intermetallic Mg<sub>3</sub>Cu<sub>3</sub>Ag<sub>2</sub> in C222 by PET-OMAD-S (machine-learned potential) → volume 15 Å^3/atom
Bi<sub>4</sub>I<sub>4</sub>SSe<sub>3</sub> in Pm by AM05 (remark: doubtful: it relaxed to a cell whose proportions differ from the given one's by over 8%) → conduction-band effective mass 0.44 m_0
MnAu2 in I4/mmm, (110) surface, 7.1 Å film by GGA-PBEsol → average nearest-neighbor distance ⟨d<sub>NN</sub>⟩ 2.735 angstrom, geometric slab thickness excluding atomic radii 4.745 angstrom, minimum interatomic distance 2.722 angstrom
tin silicide (SnSi<sub>5</sub>) in P2/m by GGA-PBE → lattice constant a 5.641 angstrom, lattice parameter b 3.997 angstrom, lattice constant c 12.02 angstrom
A15 AlV<sub>3</sub> by TPSS (remark: doubtful) → average DOS within approximately ±0.4 eV of the Fermi level 1.394 states/eV per atom, spin polarisation of the electronic states near the Fermi level -6.76 %
LiSbSe<sub>2</sub>(010) surface in Cm, film thickness 11.4 Å by RPBE (remark: doubtful: it includes the strain energy of another functional's geometry) → specific surface energy 0.1 J m⁻²
hafnium carbide (HfC) in P6<sub>3</sub>mc by GGA-PBE → lattice constant a 3.664 angstrom, lattice constant c 10.82 angstrom
BiCa<sub>8</sub>O<sub>2</sub>Sb<sub>3</sub> in Amm2 by rSCAN (remark: doubtful: it includes the strain energy of another functional's geometry) → mixing energy relative to Ca<sub>4</sub>Sb<sub>2</sub>O and Ca<sub>4</sub>Bi<sub>2</sub>O in the I4/mmm structure 0.612 meV/atom
gallium tantalum selenide (GaTa<sub>4</sub>Se<sub>8</sub>) in F-43m, (001)-oriented surface, film thickness 10.3 Å by GGA-PBEsol → specific surface energy 0.4 J m⁻²
Pd2Au3 in C2/m by PET-OMat-S (machine-learned potential) (remark: without LO-TO splitting) → highest phonon wavenumber at q = 0 (without LO–TO splitting) 167 cm-1
PdSi in P4/nmm by GGA-PBE → volume 15 Å^3/atom [measured: PdSi (Pnma): volume 14.51 Å³/atom (diffraction)]
cotunnite-type CaH2 in Pnma, (010) surface, 3.5 Å film by RPBE → valence band maximum below the vacuum level 5.0 eV